CoMn2ReO6 in P1 by r2SCAN+U → largest atomic magnetic moment 4.08 μ_B, magnetization 0.21 T, energy advantage of parallel spin alignment over the best alternative arrangement -26 meV per magnetic atom
Na2CrCl4 in Pbam by DFT (PBE) → largest atomic magnetic moment 3.39 μ_B, magnetization 0.28 T, magnitude of the spin polarisation P at the Fermi energy 100 %, energy advantage of parallel spin alignment over the best alternative arrangement 2 meV per magnetic atom
rhombohedral FeAl3O6 in #155 by r2SCAN+U → largest atomic magnetic moment 3.92 μ_B, magnetization 0.00 T, energy advantage of parallel spin alignment over the best alternative arrangement -172 meV per magnetic atom
monoclinic K2FeF6 in #12 by DFT (r2SCAN) → largest atomic magnetic moment 3.11 μ_B, magnetization 0.00 T, energy advantage of parallel spin alignment over the best alternative arrangement -1 meV per magnetic atom
monoclinic Li2FeO3 in #12 by r2SCAN+U → largest atomic magnetic moment 3.24 μ_B, magnetization 0.00 T, energy advantage of parallel spin alignment over the best alternative arrangement -59 meV per magnetic atom
orthorhombic gadolinium ditelluride in #71 by DFT (r2SCAN) → largest atomic magnetic moment 7.04 μ_B, magnetization 0.00 T, magnitude of the spin polarisation P at the Fermi energy 0.0 %, energy advantage of parallel spin alignment over the best alternative arrangement -2 meV per magnetic atom
rhombohedral Cu2FeCrO4 in #166 by r2SCAN+U → largest atomic magnetic moment 3.99 μ_B, magnetization 0.26 T, energy advantage of parallel spin alignment over the best alternative arrangement -3 meV per magnetic atom
Sr2CrMoO6 in I4/m by r2SCAN+U+rVV10 → largest atomic magnetic moment 2.29 μ_B, magnetization 0.00 T, energy advantage of parallel spin alignment over the best alternative arrangement -63 meV per magnetic atom
LiNiPt2O6 in C2/m by r2SCAN+U (remark: the magnetic order is undecided) → largest atomic magnetic moment 1.14 μ_B, magnetization 0.00 T, energy advantage of parallel spin alignment over the best alternative arrangement 0.0 meV per magnetic atom
monoclinic La2FeGaN4 in #5 by r2SCAN+rVV10 → largest atomic magnetic moment 3.22 μ_B, magnetization 0.00 T, energy advantage of parallel spin alignment over the best alternative arrangement -386 meV per magnetic atom
orthorhombic Li4Mn3O8 in #22 by r2SCAN+U → largest atomic magnetic moment 2.60 μ_B, magnetization 0.81 T, energy advantage of parallel spin alignment over the best alternative arrangement 7 meV per magnetic atom
tetragonal Eu2VO4 in #139 by DFT (r2SCAN) → largest atomic magnetic moment 6.47 μ_B, magnetization 1.94 T, magnitude of the spin polarisation P at the Fermi energy 100 %, energy advantage of parallel spin alignment over the best alternative arrangement 6 meV per magnetic atom
PdF2-type NiF2 in Pa-3 by r2SCAN+U → largest atomic magnetic moment 1.76 μ_B, magnetization 0.00 T, energy advantage of parallel spin alignment over the best alternative arrangement -10 meV per magnetic atom [experiment: NiF2 (tetragonal, P42/mnm): ordered moment 2 μB (for Ni, 23 K)]
Ra4Cu3TeO12 in C2/m by DFT (r2SCAN) → largest atomic magnetic moment 0.89 μ_B, magnetization 0.00 T, energy advantage of parallel spin alignment over the best alternative arrangement -17 meV per magnetic atom
CrSbS3 in Pnma by DFT (PBE) → largest atomic magnetic moment 2.53 μ_B, magnetization 0.00 T, energy advantage of parallel spin alignment over the best alternative arrangement -3 meV per magnetic atom [experiment: ordered moment 2.37 μB (for Cr, neutron powder diffraction)]
rhombohedral NiMn2TiO6 in #146 by r2SCAN+U → largest atomic magnetic moment 4.05 μ_B, magnetization 0.68 T, energy advantage of parallel spin alignment over the best alternative arrangement -17 meV per magnetic atom
orthorhombic V2TcO7 in #65 by r2SCAN+U → largest atomic magnetic moment 0.94 μ_B, magnetization 0.00 T, energy advantage of parallel spin alignment over the best alternative arrangement -114 meV per magnetic atom
tetragonal LiRuWO6 in #113 by r2SCAN+U → largest atomic magnetic moment 1.30 μ_B, magnetization 0.00 T, energy advantage of parallel spin alignment over the best alternative arrangement -231.3 meV per magnetic atom
tetragonal TiNi8 in #139 by DFT (r2SCAN) → largest atomic magnetic moment 0.56 μ_B, magnetization 0.41 T, magnitude of the spin polarisation P at the Fermi energy 63 %, energy advantage of parallel spin alignment over the best alternative arrangement 27 meV per magnetic atom
FeO2 in Pbca by DFT (r2SCAN) → largest atomic magnetic moment 2.90 μ_B, magnetization 0.00 T, magnitude of the spin polarisation P at the Fermi energy 0.0 %, energy advantage of parallel spin alignment over the best alternative arrangement -157.6 meV per magnetic atom
tetragonal chromium(II) sulfide in #87 by r2SCAN+rVV10 → largest atomic magnetic moment 3.04 μ_B, magnetization 0.00 T, energy advantage of parallel spin alignment over the best alternative arrangement -230 meV per magnetic atom [experiment: CrS (C2/c): ordered moment 3.4 μB (for Cr, 77 K)]
tetragonal Cs2MnPdCl6 in #123 by r2SCAN+U+rVV10 → largest atomic magnetic moment 4.38 μ_B, magnetization 0.00 T, energy advantage of parallel spin alignment over the best alternative arrangement -63 meV per magnetic atom
tetragonal WMoF6 in #123 by r2SCAN+U → largest atomic magnetic moment 1.74 μ_B, magnetization 0.00 T, energy advantage of parallel spin alignment over the best alternative arrangement -103.1 meV per magnetic atom
orthorhombic Ba2CuTcO5 in #47 by DFT (r2SCAN) → largest atomic magnetic moment 1.50 μ_B, magnetization 0.00 T, magnitude of the spin polarisation P at the Fermi energy 0.0 %, energy advantage of parallel spin alignment over the best alternative arrangement -129 meV per magnetic atom